When CuCo2Se3 (#11) is calculated with r²SCAN+rVV10, the formation enthalpy is -0.19 eV per atom.
We ran r²SCAN on MnNiSi (#62) and found that its formation enthalpy is -0.53 eV per atom.
When Sr9LaNi5O20 (#44) is calculated with r²SCAN, the formation enthalpy is -2.30 eV per atom.
When Mg14AlCr3O6(CO3)14 (R3) is calculated with r²SCAN, the formation enthalpy is -2.23 eV per atom.
We ran r²SCAN on Hf3O5 (P21) and found that its formation enthalpy is -3.52 eV per atom.
We ran r²SCAN on BaZr4Si2 (#63) and found that its formation enthalpy is -0.64 eV per atom.
When LaRuZn2 (Cmcm) is calculated with r²SCAN+rVV10, the formation enthalpy is -0.29 eV per atom.
When TaCoAs2 (Pnma) is calculated with r²SCAN+rVV10, the formation enthalpy is -0.10 eV per atom.
We ran r²SCAN+U on Fe6GeO8 (#148) and found that its formation enthalpy is -1.55 eV per atom.
We ran r²SCAN on Zn3CoTaN4 (#6) and found that its formation enthalpy is -0.40 eV per atom.
When Ni8Sn (#139) is calculated with r²SCAN, the formation enthalpy is -0.01 eV per atom.
We ran r²SCAN on Y2O3 (#132) and found that its formation enthalpy is -3.51 eV per atom. In experiments on Y2O3 (cubic, Ia-3), the formation enthalpy is -1905 kJ/mol (thermochemical tables).
We ran r²SCAN+rVV10 on Pt2TeSe4 (#2) and found that its formation enthalpy is -0.35 eV per atom.
When Ti2Se5 (#2) is calculated with r²SCAN+rVV10, the formation enthalpy is -1.11 eV per atom.
We ran r²SCAN on Si4C3NF (#62) and found that its formation enthalpy is -0.87 eV per atom.
We ran r²SCAN on BaMo2O6 (#2) and found that its formation enthalpy is -2.48 eV per atom.
We ran r²SCAN+U+rVV10 on AgFeSeO4 (#74) and found that its formation enthalpy is -0.84 eV per atom.
We ran r²SCAN on Sm2Au9Al14 (#139) and found that its formation enthalpy is -0.61 eV per atom.
We ran r²SCAN on AgPtAuO2 (#12) and found that its formation enthalpy is -0.37 eV per atom.
When YNi2Au3 (#20) is calculated with r²SCAN, the formation enthalpy is -0.48 eV per atom.
We ran PBEsol on Zr6Co2C5N (Pmmm) and found that its formation enthalpy is -0.90 eV per atom.
We ran r²SCAN+rVV10 on Ni2WO5 (#2) and found that its formation enthalpy is -1.79 eV per atom.
When Mo3Al4B2 (P-3m1) is calculated with r²SCAN, the formation enthalpy is -0.22 eV per atom.
When YRu3P4 (Pnnm) is calculated with r²SCAN+rVV10, the formation enthalpy is -0.56 eV per atom.
When Li8Ba4Fe4Al4As11P (Cmm2) is calculated with r²SCAN, the formation enthalpy is -0.85 eV per atom.
When NaHgAs (Cmcm) is calculated with r²SCAN+rVV10, the formation enthalpy is -0.30 eV per atom.
When Ga5Ge2 (#12) is calculated with r²SCAN, the formation enthalpy is 0.03 eV per atom.
We ran r²SCAN on Cr8B (#59) and found that its formation enthalpy is -0.09 eV per atom.
When LaMg2GaO5 (#2) is calculated with r²SCAN, the formation enthalpy is -2.88 eV per atom.
When Au2HfO5 (Pmn21) is calculated with r²SCAN, the formation enthalpy is -1.48 eV per atom.
When CoGaAl2 (#194) is calculated with r²SCAN, the formation enthalpy is -0.29 eV per atom.
We ran r²SCAN+U on Fe5V4O15 (#15) and found that its formation enthalpy is -2.03 eV per atom.